PBE0@PBE run on rock-salt KCl (Fm-3m) finished: calculated energy gap = 7.37 eV; vs experiment: band gap 8.5 eV
r2SCAN0 run on In3GaAs4 (P-43m) finished: calculated width of the largest electronic gap close to E_F = 0.719 eV, calculated electronic gap between occupied and empty levels = 0.719 eV; vs experiment: In3GaAs4 (alloy, F-43m): band gap 0.57 eV (13 K, photoluminescence)
PET-OMat-S (machine-learned potential) run on 2H-Br₂La, substitutional Sr impurity at the La site, substitution level 1/8 (remark: doubtful: it includes the strain energy of another functional's geometry) finished: substitution energy = -0.17 eV
r2SCAN run on vacancy-ordered double perovskite Br₆Cs₂Pt(110), 15.0 Å thin film finished: electron affinity χ = 5.09 eV
vdW-DF2 run on ordered W₀.₅Mo₀.₅S₂, substitutional vanadium impurity at the Mo site in a sheet, doped with 25% vanadium, biaxially strained in-plane by +2% finished: work function Φ = 6.10 eV
PBE run on Al₃Pt₂ (P3̄m1), neutral Al-site vacancy (6-fold site), 30-atom simulation cell finished: density of states N(E) averaged over approximately E_F ± 0.4 eV = 0.232 states/eV per atom
PET-OMAD-S (machine-learned potential) run on Al₄As₂GaIn₃P₆ (Cm) finished: isotropic aggregate V_P = 5.473 km s⁻¹, aggregate shear-wave velocity V_S = 2.964 km s⁻¹, Θ_D (elastic) = 347.4 K
WC run on B1 MnO (remark: not the ground state) finished: calculated energy gap = 0.00 eV; vs experiment: band gap 4.1 eV (powder, O K-edge x-ray emission and absorption)